Compound & Space group & System & experiment & Method & Remark & Result \\
\hline
trigonal Bi4GeTe7 & P-3m1 & +1% biaxial strain in the (0001) plane, other dimensions held & - & rev-vdW-DF2 & - & mean distance to the nearest neighbour 3.095 Å; shortest distance from Ge to its first shell of neighbours 3.041 Å; longest distance from Ge to its first shell of neighbours 3.041 Å \\
hexagonal AgN4Sc2Ti & P-6m2 & - & - & DFT (PBE) & - & volume 13.2 Å³/atom \\
monoclinic AlInO3 & Cc & - & - & DFT (PBE) & - & volume 15.5 Å³/atom \\
ε-copper(I) antimonide & - & - & - & DFT (PBE) & - & density of states within about 0.2 eV of the Fermi level 0.281 states/eV per atom \\
trigonal CdTe2Zn & P3m1 & - & - & DFT (PBEsol) & - & lowest optical phonon at the zone centre (negative if imaginary) 34.28 cm⁻¹ \\
cubic CoCuNiSn & F-43m & - & - & DFT (PBEsol) & - & density 9.717 g/cm³; mean distance to the nearest neighbour 2.553 Å; lattice constant a 5.896 Å; mean distance from the Co site to its 8 nearest neighbours 2.553 Å \\
MgCdSn2O6 & R3 & +3% biaxial strain in the (0001) plane, other dimensions held & - & HSE06@PBE & - & theoretical smallest direct gap 2.792 eV \\
monoclinic AlGaLi2O4 & C2/m & +2% biaxial strain in the (001) plane & - & r2SCAN meta-GGA & - & energy relative to the unstrained cell 5.788 meV/atom; mean in-plane stress, positive in tension 5.386 GPa \\
NaBiZr2O6 & R3 & - & - & r2SCAN meta-GGA & - & density 6.204 g/cm³; mean distance to the nearest neighbour 2.116 Å; lattice constant a 5.731 Å; lattice constant c 14.41 Å; mean distance from the Zr site to its first shell of neighbours 2.081 Å \\
NiSbTe4 & P2/m & +1.6% biaxial strain in the (010) plane & - & DFT-LDA & - & density of states within about 0.2 eV of the Fermi level 0.590 states/eV per atom; energy relative to the unstrained cell 3.942 meV/atom; mean in-plane stress, positive in tension 1.464 GPa \\
MgSnN2 & R-3m & - & - & DFT (PBEsol) & - & electron effective mass 0.17 m_e \\
WSTe & - & sheet & - & DFT (PBE) & - & mean distance to the nearest neighbour 2.538 Å; height between the outermost atoms 3.393 Å; lattice constant a 3.366 Å; mean distance from the W site to its 6 nearest neighbours 2.585 Å \\
tetragonal protactinium(IV) chloride & I4_1/amd & - & volume = 26.25 Å³/atom (diffraction) & MACE-MPA-0 (machine-learned potential) & - & volume 27.7 Å³/atom \\
Y2CH2 & I-4m2 & - & - & DFT (PBEsol) & - & electron effective mass 1.59 m_e \\
hexagonal CCr4Tm & P6/mmm & - & - & DFT (PBE) & - & formation energy 0.12 eV/atom \\
Sr2ScNbO6 & Amm2 & - & - & DFT (PBE) & - & hole mass (harmonic mean over directions) 1.530 m_e \\
ZnSnCSe & I212121 & +1.5% uniaxial strain along [010] & - & DFT (PBE) & - & energy relative to the unstrained cell 0.892 meV/atom; uniaxial stress, positive in tension 1.035 GPa \\
rhombohedral CHf2Si & R-3m & - & - & r2SCAN meta-GGA & - & density of states within about 0.2 eV of the Fermi level 0.343 states/eV per atom \\
Ge2Ti2Te5 & P-3m1 & -1% uniaxial strain along [11-20] & - & rev-vdW-DF2 & - & lattice constant a 3.798 Å; lattice constant c 18.68 Å; density 6.291 g/cm³; mean distance to the nearest neighbour 2.816 Å; shortest distance from Ge to its first shell of neighbours 2.910 Å; longest distance from Ge to its first shell of neighbours 2.911 Å \\
orthorhombic Al3CuNb2Ru4 & Amm2 & - & - & rSCAN & - & density of states within about 0.2 eV of the Fermi level 0.497 states/eV per atom \\
cubic NaScSn & F-43m & - & - & PET-MAD-S 1.6 (machine-learned potential) & doubtful: the cell is unstable against strain in DFT & elastic constant C11 27.78 GPa; elastic constant C12 47.09 GPa; elastic constant C44 11.71 GPa \\
trigonal PtSe4Sn & P-3m1 & +0.5% uniaxial strain along [11-20] & - & DFT-LDA & - & theoretical band gap 0.00 eV \\
tetragonal manganese nickel nitride & P-4m2 & +2.4% biaxial strain in the (001) plane & unstrained Mn3NiN (Pm-3m): volume = 11.74 Å³/atom (diffraction) & DFT (PBEsol) & - & volume 10.8 Å³/atom \\
monoclinic S2SnSr & P2_1/c & - & - & DFT-LDA & - & volume 24.6 Å³/atom \\
fcc Ir & Fm-3m & at 10 GPa & Ir (fcc, Fm-3m) at ambient pressure: melting point = 2450 °C & r2SCAN meta-GGA & - & density of states within about 0.2 eV of the Fermi level 0.866 states/eV per atom; mean Fermi velocity 8.261 10⁵ m/s; melting point 2812 K \\
tetragonal tin(II) fluoride & P4_12_12 & -1.6% uniaxial strain along [100] & - & WC & doubtful: it includes the strain energy of another functional's geometry & energy relative to the unstrained cell -0.754 meV/atom \\
Ruddlesden-Popper barium orthoplumbate & I4/mmm & - & - & GLLB-SC & - & theoretical smallest direct gap 2.974 eV \\
monoclinic Ge5Si5Ta2W3 & Cm & -3.6% uniaxial strain along [010] & - & DFT (PBEsol) & - & volume 14.1 Å³/atom \\
orthorhombic Ge5Si3Sn2 & Imm2 & - & - & DFT-LDA & - & transverse speed of sound in a polycrystal 3.209 km/s; elastic Debye temperature 371.7 K \\
B3Al2P3As2 & Imm2 & - & - & DFT (PBEsol) & - & formation energy -0.14 eV/atom \\
monoclinic Pt2SSeTe2 & Pm & +2% biaxial strain in the (001) plane & - & r²SCAN+rVV10 & - & density of states within about 0.2 eV of the Fermi level 0.264 states/eV per atom; energy relative to the unstrained cell 5.159 meV/atom; mean in-plane stress, positive in tension 1.887 GPa \\
monoclinic Cd3Se4Zn & P2_1 & +1.5% uniaxial strain along [001] & - & r2SCAN meta-GGA & - & hole mass (harmonic mean over directions) 0.282 m_e; energy relative to the unstrained cell 0.843 meV/atom; uniaxial stress, positive in tension 0.721 GPa \\